Formula; Space group; System; Functional; Result; measured
In3Fe2; P-3m1, no. 164; -; DFT-LDA; "elastic modulus C13 45.20 GPa; elastic modulus C33 228.3 GPa; elastic modulus C44 46.93 GPa; maximum local spin moment 2.093 μB; magnetocrystalline anisotropy K per atom (K > 0 for an easy axis) 0.014 meV/atom; MAE density (easy axis if positive) 0.131 MJ/m³"; -
CdTaNi2; P4/mmm; -; r2SCAN meta-GGA; "elastic modulus C13 96.98 GPa; elastic modulus C33 198.0 GPa; elastic modulus C44 55.14 GPa; Poisson's ratio (Hill) 0.323; polycrystalline longitudinal sound velocity 4.412 km s⁻¹; polycrystalline transverse sound velocity 2.256 km s⁻¹"; -
Y4Eu4Ba; I4/mmm, no. 139; -; DFT (PBEsol); "elastic modulus C13 20.73 GPa; elastic modulus C33 34.27 GPa; elastic modulus C44 23.90 GPa; maximum local spin moment 7.124 μB; Poisson's ratio (Hill) 0.257; polycrystalline longitudinal sound velocity 2.735 km s⁻¹"; -
NbS; I41md; -; DFT (PBEsol); "elastic modulus C13 135.9 GPa; elastic modulus C33 286.9 GPa; elastic modulus C44 107.3 GPa; Poisson's ratio (Hill) 0.277; polycrystalline longitudinal sound velocity 7.058 km s⁻¹; polycrystalline transverse sound velocity 3.923 km s⁻¹"; -
Pt5Cr3; P4/mmm, no. 123; -; r2SCAN meta-GGA; "elastic modulus C13 167.8 GPa; elastic modulus C33 274.1 GPa; elastic modulus C44 106.1 GPa; maximum local spin moment 3.212 μB; Poisson's ratio (Hill) 0.321; polycrystalline longitudinal sound velocity 4.453 km s⁻¹"; -
Ga3In3P5As; P3m1, no. 156; -; DFT (PBEsol); "elastic modulus C13 38.36 GPa; elastic modulus C33 144.4 GPa; elastic modulus C44 33.95 GPa; Poisson's ratio (Hill) 0.271; Vickers hardness (empirical model) 5.825 GPa; polycrystalline longitudinal sound velocity 5.119 km s⁻¹"; -
K2Ta2Se3S; P3m1; -; DFT (PBEsol); "elastic modulus C13 34.45 GPa; elastic modulus C33 140.6 GPa; elastic modulus C44 41.42 GPa; Poisson's ratio (Hill) 0.234; polycrystalline longitudinal sound velocity 4.346 km s⁻¹; polycrystalline transverse sound velocity 2.563 km s⁻¹"; -
GeSi4C5; P3m1, no. 156; -; GFN1-xTB (tight binding); "elastic modulus C13 82.22 GPa; elastic modulus C33 431.6 GPa; elastic modulus C44 110.2 GPa; Poisson's ratio (Hill) 0.230; Vickers hardness (empirical model) 19.58 GPa; polycrystalline longitudinal sound velocity 10.21 km s⁻¹"; -
WC-type molybdenum mononitride; -; -; DFT-LDA; "elastic modulus C13 253.9 GPa; elastic modulus C33 815.5 GPa; elastic modulus C44 143.3 GPa; Poisson's ratio (Hill) 0.288; polycrystalline longitudinal sound velocity 8.395 km s⁻¹; polycrystalline transverse sound velocity 4.578 km s⁻¹"; -
Nb2Li2Se3S; P3m1, no. 156; -; DFT (PBEsol); "elastic modulus C13 39.86 GPa; elastic modulus C33 116.5 GPa; elastic modulus C44 48.50 GPa; Poisson's ratio (Hill) 0.218; polycrystalline longitudinal sound velocity 5.126 km s⁻¹; polycrystalline transverse sound velocity 3.078 km s⁻¹"; -
MnCu4Te4; I-42m, no. 121; -; r2SCAN meta-GGA; "elastic modulus C13 46.55 GPa; elastic modulus C33 81.59 GPa; elastic modulus C44 25.86 GPa; maximum local spin moment 4.124 μB; Poisson's ratio (Hill) 0.335; polycrystalline longitudinal sound velocity 3.610 km s⁻¹"; -
Co4Ga3Sn; R-3m; -; r2SCAN meta-GGA; "elastic modulus C13 119.6 GPa; elastic modulus C33 248.7 GPa; elastic modulus C44 64.86 GPa; maximum local spin moment 0.837 μB; Poisson's ratio (Hill) 0.321; polycrystalline longitudinal sound velocity 5.306 km s⁻¹"; -
hexagonal close-packed titanium; -; -; DFT (PBEsol); "elastic modulus C13 82.42 GPa; elastic modulus C33 200.3 GPa; elastic modulus C44 41.81 GPa; Poisson's ratio (Hill) 0.333; polycrystalline longitudinal sound velocity 6.120 km s⁻¹; polycrystalline transverse sound velocity 3.065 km s⁻¹"; C13 69 GPa (α, hexagonal close-packed, single crystal, 298 K, adiabatic), C33 180.7 GPa (single crystal, 300 K), C44 46.7 GPa (single crystal, 300 K), Poisson's ratio 0.34 (hcp), longitudinal speed of sound 6260 m/s, or 6.26 km/s (hcp), transverse speed of sound 3.12 km/s (commercially pure)
LiBaSeF; P4/nmm, no. 129; -; DFT (PBEsol); "elastic modulus C13 33.27 GPa; elastic modulus C33 54.03 GPa; elastic modulus C44 33.30 GPa; Poisson's ratio (Hill) 0.253; polycrystalline longitudinal sound velocity 4.070 km s⁻¹; polycrystalline transverse sound velocity 2.341 km s⁻¹"; -
CoRu3Sc2; R-3m, no. 166; -; r2SCAN meta-GGA; "elastic modulus C13 113.5 GPa; elastic modulus C33 290.1 GPa; elastic modulus C44 55.78 GPa; maximum local spin moment 1.458 μB; local orbital moment on the most magnetic species 0.084 μB; Poisson's ratio (Hill) 0.370"; -
Mg3BeS4; I-42m, no. 121; in the unit cell of BeCd3S4; r2SCAN meta-GGA; "elastic modulus C13 36.14 GPa; elastic modulus C33 70.41 GPa; elastic modulus C44 37.51 GPa; Poisson's ratio (Hill) 0.255; polycrystalline longitudinal sound velocity 6.590 km s⁻¹; polycrystalline transverse sound velocity 3.780 km s⁻¹"; -